DFT results

| formula | symmetry | case | lab value | method | remark | cell volume per atom [Å3/atom] |
|---|---|---|---|---|---|---|
| Ni2AuGa | #123 | - | - | SCAN | - | 12.6 |
| ZnPd3 | #139 | - | - | r2SCAN meta-GGA | - | 14.5 |
| CaLaSe2 | #166 | - | - | r2SCAN meta-GGA | - | 27.2 |
| Pb4MgS5 | #166 | 2 GPa | - | HISS | - | 23.8 |
| Cd3ZnS2Se2 | #160 | - | - | MS-PBEl | - | 26.1 |
| Pt2CdCu | #99 | - | - | r²SCAN+rVV10 | - | 15.2 |
| TaMoVCrC2 | #99 | +2% [110] uniaxial strain | - | HSE06 hybrid DFT | - | 11.4 |
| WMo3Se8 | #187 | +1.5% [11-20] uniaxial strain | - | GFN1-xTB (tight binding) | doubtful: it relaxed to a cell whose proportions differ from the given one's by over 8% | 20.0 |
| Ca2La4Pb2ON | I4/mmm | - | - | r2SCAN meta-GGA | - | 25.6 |
| Ti3Ge | #139 | - | - | DFT (PBEsol) | - | 15.6 |
| RePt8 | #139 | - | - | GFN1-xTB (tight binding) | - | 17.3 |
| CoAgGaSe2S | P1 | - | - | PET-OMat-S (machine-learned potential) | not the ground state | 23.0 |
| NaAlSnTeSe3 | #1 | 6 GPa | - | optB86b-vdW | - | 24.4 |
| Ge3Pb3C2 | R3m | - | - | DFT (PBEsol) | - | 21.0 |
| Fe3Al | #225 | - | - | HSE06 hybrid DFT | - | 12.7 |
| L12 NbRh3 | - | -2% (111) biaxial strain | unstrained NbRh3 (Pm-3m): volume = 14.34 Å³/atom (diffraction) | r2SCAN meta-GGA | - | 14.0 |
| PbO2 | #141 | +3% (100) biaxial strain | unstrained PbO2 (P42/mnm): volume = 13.88 Å³/atom (diffraction) | DFT (PBEsol) | - | 16.7 |
| V2Co | #140 | - | - | DFT (PBEsol) | - | 12.2 |
| La2Cu2GeAl | P-6m2 | - | - | DFT (PBEsol) | - | 22.0 |
| Zr2GaN | P63/mmc | - | - | r2SCAN meta-GGA | - | 16.1 |
| MgCuF4 | #14 | - | - | BEEF-vdW | - | 11.9 |
| half-Heusler TiCoSb | - | - | - | r2SCAN meta-GGA | - | 16.7 |
| TaWRu4Pt2 | #139 | - | - | SevenNet-l3i5 (machine-learned potential) | - | 15.1 |
| ZrTi3Pb2O4 | Amm2 | - | - | HSE06 hybrid DFT | - | 15.9 |
| AlB2-type ZrB2 | - | - | volume = 10.18 Å³/atom (diffraction) | HSE12+SOC | - | 10.1 |
| In2Ga3As4Bi | #119 | - | - | DFT (PBEsol) | - | 26.5 |
| LaInS2 | R-3m | - | - | DFT (PBEsol) | - | 32.7 |
| TaNiGe | #186 | - | - | HSE06 hybrid DFT | - | 14.3 |
| 4H-SiC | #186 | -1% (10-10) biaxial strain | unstrained SiC (R3m): volume = 10.36 Å³/atom (diffraction) | Tersoff (force field) | - | 9.9 |
| In4AlP4Sb | #44 | +0.75% [010] uniaxial strain | - | r2SCAN meta-GGA | - | 26.3 |
| A15 V3Ga | #223 | - | - | DFT-LDA | - | 12.8 |
| TiMoN | #129 | - | - | r²SCAN+SOC | - | 11.8 |